First-principles data

Calculations on the (11$\bar{2}$0) surface plane of rhombohedral Al$_5$P$_4$As in R3m (7.8 Å slab) with r2SCAN yield an electron affinity χ of 4.28 eV.
With r2SCAN, we obtain for a sheet of WTe2 an electron affinity χ of 3.75 eV.
With HSE06, we obtain for a Ga-for-W substitution in a sheet of WMoS$_4$ (16.7% Ga doping) an electron affinity χ of 5.27 eV.
Calculations on the (11-20) surface of MgZnO2 in R-3m (5.9 Å film) with HSE06@PBE yield an electron affinity χ of 3.37 eV.
With HSE06, we obtain for the (0001) surface of hexagonal diamond Si in P63/mmc (15.9 Å film, hydrogen-capped) an electron affinity χ of 3.59 eV.
With r2SCAN, we obtain for the (11$\bar{2}$0) surface plane of trigonal InBPAs in P3m1 (3.7 Å slab) an electron affinity χ of 4.30 eV.
With revPBE, we obtain for the (110) surface plane of zinc-blende ZnSe (7.9 Å slab) an electron affinity χ of 3.36 eV. In experiments on the (110) surface of ZnSe (F-43m), the electron affinity is 4.12 eV ((110) face, photoemission ionisation energy minus band gap).
Calculations on the (010) surface plane of monoclinic SnGeSTe in Cm (8.4 Å slab) with WC yield an electron affinity χ of 3.90 eV.